First-principles data

- Cs2Ba3Mo3Re2O20 (space group I-4): hybrid DFT (HSE06) computed band gap 4.76 eV
- AlCaO$_6$SrTa (space group No. 82): hybrid DFT (HSE06) computed band gap 5.47 eV
- zirconium(II) chloride (ZrCl$_2$) (space group No. 2): r2SCAN+rVV10 computed band gap 0.56 eV
- F$_6$NSb$_3$ (space group No. 146): r2SCAN+rVV10 computed band gap 4.13 eV
- AgCu$_2$PSe$_4$ (space group No. 121): hybrid DFT (HSE06) computed band gap 1.25 eV
- CdCl$_2$H$_3$O$_3$Y (space group No. 11): HSE06+D3 computed band gap 2.70 eV
- Ce$_2$S$_7$Si$_2$ (space group No. 2): hybrid DFT (HSE06) computed band gap 3.24 eV
- β-MgMoO4 (space group C2/m): DFT (r2SCAN) computed band gap 4.08 eV; vs observed: band gap = 4.97 eV (single crystal, optical absorption edge)
- As$_2$In$_3$Sb (space group No. 36): QSGW computed band gap 0.48 eV
- Sc$_2$W$_7$ (space group No. 139), spin polarisation off: r2SCAN+rVV10 computed band gap 0.00 eV
- B8 beryllium selenide: r2SCANh computed band gap 1.23 eV; vs observed: BeSe (F-43m): band gap = 4.0 eV
- LiSbSeS (space group Cc): r2SCAN+rVV10 computed band gap 0.00 eV
- RuO4 (space group I-43m): DFT (r2SCAN) computed band gap 2.58 eV
- CaGe$_2$S$_5$ (space group No. 64): hybrid DFT (HSE06) computed band gap 3.10 eV
- As$_2$Be$_2$Ge$_3$Te (space group No. 115): an optimally tuned hybrid with spin-orbit coupling computed band gap 1.11 eV
- KAgHgGeS4 (space group I-4): DD-RSH-CAM with spin-orbit coupling computed band gap 1.82 eV
- HgZnO2 (space group R-3m): hybrid DFT (HSE06) computed band gap 2.38 eV
- GeSi11C12 (space group R3m): HSE06+D3 computed band gap 3.23 eV
- Ga$_2$O$_5$S$_2$SrY$_2$ (space group No. 139), start: r²SCAN: GW (G0W0 from r2SCAN) computed band gap 4.12 eV
- Cs$_2$GeTe$_3$ (space group No. 12): hybrid DFT (HSE06) computed band gap 1.02 eV
- GaGeSe (space group No. 166): hybrid DFT (HSE06) computed band gap 1.10 eV
- GeLi$_2$Mg$_2$Te (space group No. 166): hybrid DFT (HSE06) computed band gap 1.06 eV
- Al$_2$Fe$_4$TiW (space group No. 141): hybrid DFT (HSE06) computed band gap 1.25 eV
- BaO$_4$Zn$_3$ (space group No. 121): hybrid DFT (HSE06) computed band gap 2.67 eV
- MoN$_8$Ti$_7$ (space group No. 194): DFT (r2SCAN) computed band gap 0.00 eV
- B$_3$Fe$_2$ (space group No. 194): DFT (r2SCAN) computed band gap 0.00 eV
- BBe$_2$GeN$_5$Si (space group No. 5): hybrid DFT (HSE06) computed band gap 4.59 eV
- As$_3$Cs$_2$Th$_2$ (space group No. 164): rev-vdW-DF2 computed band gap 0.00 eV
- B$_2$CdIr$_5$MgNi (space group No. 65): hybrid DFT (HSE06) computed band gap 0.00 eV
- Bi2O2Te (space group I4/mmm): HSE06 with spin-orbit coupling computed band gap 0.09 eV
- silicon(IV) oxide (SiO$_2$) (space group No. 148): hybrid DFT (HSE06) computed band gap 7.60 eV; vs observed: SiO2 (phase not stated): band gap = 8.6 eV (bulk)
- GeNiO$_6$Te (space group No. 102): hybrid DFT (HSE06) computed band gap 2.85 eV